First-principles data

Q: What does PET-MAD-S 1.6 (machine-learned potential) give for monoclinic WO₃ (space group P2₁/c) (remark: doubtful: this method may have relaxed the cell to another structure than the given one)?
A: The lowest ω_opt(Γ) (< 0 if imaginary) is 40.08 cm^-1.

Q: What does LDA give for orthorhombic Ba₅SSe₄ (space group Immm) (uniaxial [010] strain of +0.8%)?
A: The energy relative to the unstrained structure is 0.728 meV/atom and the uniaxial stress (tension positive) is 0.851 GPa.

Q: What does GGA-PBEsol give for cubic PdAuYLa (space group F-43m)?
A: The bulk modulus B0 is 85 GPa.

Task: estimate the GGA-PBEsol result for orthorhombic ZrNa₂O₃ (space group Cmmm).
Answer: formation energy -2.5 eV/atom
Measurements on ZrNa2O3 (C2/c) find a formation enthalpy of -1686 kJ/mol (powder, 298.15 K, hydrofluoric-acid solution calorimetry).

Q: What does MACE-MPA-0 (machine-learned potential) give for hexagonal AlMo₄C₂As (space group P-6m2)?
A: The bulk modulus B0 is 188 GPa.

Task: estimate the r2SCAN+rVV10 result for Mo2STe3 (space group P-3m1) (-2% biaxial strain in the (0001) plane).
Answer: lowest ω_opt(Γ) (< 0 if imaginary) 15.94 cm^-1

Q: What does optB86b-vdW+SOC give for tetragonal Co₅NiTi (space group P4/mmm)?
A: The net magnetization is 1.0 μB per atom.

Q: What does LDA give for monoclinic Ga₄P₃N (space group Cm)?
A: The formation energy referenced to the P63mc phases of GaN and GaP is 166.6 meV/atom.

Task: estimate the TPSS result for Zr2CuB2 (space group Cmmm).
Answer: DOS within ~0.2 eV of EF 0.503 states/eV per atom

Q: What does GGA-PBEsol give for half-Heusler IrTiSb?
A: The elastic stiffness c44 is 73.21 GPa, the ν (Hill average) is 0.327, the longitudinal sound velocity vl (polycrystalline) is 5.000 km/s, the isotropic aggregate VS is 2.537 km/s and the Debye temperature ΘD from the average sound velocity is 317.4 K.

Q: What does BLYP give for Y3In3Bi2O14 (space group C2) (remark: doubtful: it includes the strain energy of another functional's geometry)?
A: The formation energy referenced to the Cmcm phases of Y₃BiO₇ and In₃BiO₇ is 6.063 meV/atom.

Q: What does PBEsol on HSE06 bands + SOC give for tetragonal In₂ScYN₄ (space group P4mm) (uniaxial [001] strain of -2%)?
A: The longitudinal electron mobility (parallel to stress, 300 K) is 0.001 cm²/Vs, the isotropically averaged hole mobility (T = 300 K) is 60.77 cm²/Vs and the mean hole mobility transverse to the applied stress at 300 K is 42.06 cm²/Vs.

Task: estimate the r²SCAN result for HfNbC2 (space group R-3m) (+3% biaxial strain in the (11-20) plane, other dimensions held).
Answer: ρ(300 K) 35 μΩ·cm

Task: estimate the HSE result for TiAuIn2 (space group P4/mmm) (-1.2% uniaxial strain along [001]).
Answer: lowest ω_opt(Γ) (< 0 if imaginary) 54.83 cm^-1

Task: estimate the MACE-MPA-0 (machine-learned potential) result for monoclinic GaAgSe₂O₈ (space group C2/m).
Answer: bulk modulus B0 41 GPa

Q: What does GGA-PBEsol give for triclinic WNiO₄ (space group P-1) (remark: not the ground state; doubtful: it relaxed to a cell whose proportions differ from the given one's by over 8%; without LO-TO splitting)?
A: The ω_max(Γ) is 829 cm^-1.
Experimentally, WNiO4 (wolframite, monoclinic P2/c) has a highest zone-centre phonon of 890 cm⁻¹ (powder, Raman spectroscopy).

Task: estimate the r2SCANh result for MgHgS2 (space group Pmc21).
Answer: theoretical E_gap 2.2 eV

Task: estimate the r²SCAN result for Ga8P5Sb3 (space group Pm).
Answer: a-axis lattice constant 6.614 Å, lattice parameter b 4.019 Å, c lattice constant 13.95 Å, mass per unit volume 4.826 g/cm³, ⟨dNN⟩ 2.412 Å and β (conventional cell) 90.01 °

Task: estimate the GGA-PBEsol result for orthorhombic AgCNS (space group Pnnm).
Answer: formation energy 0.3 eV/atom
When AgCNS (C2/c) is measured, the formation enthalpy is 88 kJ/mol (298 K).

Q: What does HSE06+D3(BJ) give for rhombohedral PtSnHfSe₆ (space group R3) (under 3 GPa pressure)?
A: The theoretical E_gap is 0.7 eV.

Task: estimate the HSE result for monoclinic AlGa₄As₃N₂ (space group C2) (under 16 GPa pressure).
Answer: a-axis lattice constant 10.91 Å, lattice parameter b 4.978 Å, c lattice constant 7.811 Å, mass per unit volume 6.064 g/cm³, ⟨dNN⟩ 2.033 Å and shortest Ga nearest-neighbour distance 1.923 Å

Task: estimate the r²SCAN result for trigonal NbZr₂HfN₄ (space group P3m1).
Answer: phonon contribution to the basal-plane electrical resistivity at 300 K 125.5 μΩ·cm, c-axis electron-phonon resistivity at 300 K 22.80 μΩ·cm, electron-phonon coupling constant λ 0.701 and conduction-electron mean free path at 300 K 3.593 nm

Task: estimate the PET-OMAD-S (machine-learned potential) result for tetragonal Ga₂AgNb (space group P4/mmm).
Answer: average volume per atom 16 Å³/atom

Q: What does r2SCAN+D3(BJ)-ATM give for Sr2AlNbO6 (space group Fm-3m) (+0.8% uniaxial strain along [110])?
A: The average volume per atom is 12 Å³/atom.